Simulation summary

compound	space group	system	experiment	theory	remark	theoretical band gap [eV]
HfZrCo2Si8Sb4	I422	-	-	r²SCAN	-	0.00
MoCd$_{8}$As$_{15}$	P1	-	-	r2SCAN+rVV10	-	0.46
Ce8BiTh3O24	P2/m	-	-	HSE	-	1.38
Ca4Bi2O	Pnma	-	-	HSE	-	1.15
Zr$_{3}$C$_{2}$Te	R-3m	-	-	r²SCAN	-	0.00
VSb$_{3}$O$_{6}$(SO$_{4}$)$_{4}$	P1	-	-	HSE	-	3.05
Cs6HfTeF8	Fm-3m	-	-	HSE	-	2.87
B$_{24}$SbAs$_{23}$	P31m	-	-	HSE	-	1.72
In$_{2}$TeS$_{2}$	I4$_{1}$md	start: r²SCAN	-	GW (G0W0@r2SCAN)	-	3.08
Mg$_{3}$Ga$_{2}$Se$_{6}$	C2	-	-	HSE	-	2.80
WTe$_{3}$O$_{12}$	P-1	-	-	an optimally tuned hybrid with spin-orbit coupling	-	4.25
RhV7S14	P-3	-	-	HSE	-	0.28
Al$_{7}$TiV$_{7}$BO$_{28}$	P1	-	-	HSE	-	2.34
MnIr$_{2}$Au$_{2}$Al	P4mm	-	-	r²SCAN	-	0.00
Hf3TiGe7TcF32	Cm	-	-	HSE	-	3.52
Li2Ca2MgSn2Te6	R3m	-	-	DD-RSH-CAM with spin-orbit coupling	-	1.15
Pd$_{3}$As	I-4	-	-	B3LYP	-	0.00
CaTh(BO$_{3}$)$_{2}$	R-3	-	-	HSE	-	6.81
PbTiO$_{4}$	Pca2$_{1}$	-	-	HSE	-	2.49
Zn2P2S6	C2/c	-	Zn2P2S6 (C2/m): band gap 3.5 eV	HSE	-	3.77
Ba$_{23}$SrBi$_{15}$O$_{60}$(NO$_{4}$)	R3m	-	-	HSE	-	2.10
antiperovskite ErRh3C	-	-	-	r²SCAN	4f levels left out	0.00
Be$_{2}$PI	I-42d	-	-	HSE	-	2.52
Ca$_{2}$Ni$_{2}$O$_{5}$	Pbam	-	-	r²SCAN	-	0.00
Cu$_{2}$Ti$_{3}$O$_{8}$	C2/m	-	-	r2SCAN+U+rVV10	-	2.07
Tl$_{2}$CdTiTe$_{4}$	I-42m	-	-	HSE	-	1.39
Cs$_{2}$NiTe$_{3}$	Cmcm	-	-	HSE	-	1.24
CsHfReN$_{4}$	R-3m	-	-	HSE	-	2.82
Sc$_{2}$SbAs	P4/nmm	-	-	r²SCAN	-	0.00
KAgIn$_{2}$S$_{4}$	I-42m	-	-	r2SCAN+rVV10	-	1.22
YGaS$_{3}$	Ama2	-	-	DD-r2SCANH with spin-orbit coupling	-	3.45
calcium metastannate (CaSnO$_{3}$)	Pnma	-	optical gap 4.44 eV (at an unstated temperature)	r2SCAN+rVV10	-	3.31